First-principles data

When Si (Fd-3m) is measured, the volume is 20.02 Å³/atom (diffraction). We ran DFT (PBEsol) on hexagonal diamond Si (P63/mmc) and found that its atomic volume is 20.1 Å³ per atom.
We ran DFT (r2SCAN) on Sr2Zn4Ga3Sn (P-4m2) ((110)-plane biaxial strain: -1.2%) and found that its ε_⊥ (normal to the (110) plane) is 1.049 %.